According to r2SCAN, Li2Nd2Ge3 in Cmcm has an average volume per atom of 20.6 A^3/atom. In the lab, Li2Nd2Ge3 (Cmcm) shows a volume of 20.30 Å³/atom (200 K, diffraction). At the r2SCAN+rVV10 level, ZrNiGe in Pnma shows an average volume per atom of 15.4 A^3/atom. At the PBEsol level, Sc2SiSb in Cmcm shows an average volume per atom of 20.9 A^3/atom. According to r2SCAN, MoReIr2 in Pmm2 has an average volume per atom of 14.5 A^3/atom. At the r2SCAN+rVV10 level, InRh12Sb10Se13 in P3 shows an average volume per atom of 19.7 A^3/atom. According to r2SCAN, CaGdSc4O8 in Pmn21 has an average volume per atom of 11.8 A^3/atom. At the r2SCAN level, Sc3Mo2Pb2B8 in P-6m2 shows an average volume per atom of 12.4 A^3/atom. According to r2SCAN+D4, GeTe in Pca21 has an average volume per atom of 29.6 A^3/atom. In the lab, GeTe (Fm-3m) shows a volume of 27.27 Å³/atom (diffraction). At the r2SCAN level, GdAl31O48 in P1 shows an average volume per atom of 8.5 A^3/atom. According to r2SCAN+rVV10, Cs2MgTe2 in P42/mcm has an average volume per atom of 43.8 A^3/atom. At the r2SCAN+U level, CuTa12Mo11O48 in Fmm2 shows an average volume per atom of 11.9 A^3/atom. According to r2SCAN, PoO2 in Pbca has an average volume per atom of 14.8 A^3/atom. As measured, PoO2 (Fm-3m) has a volume of 14.93 Å³/atom (diffraction).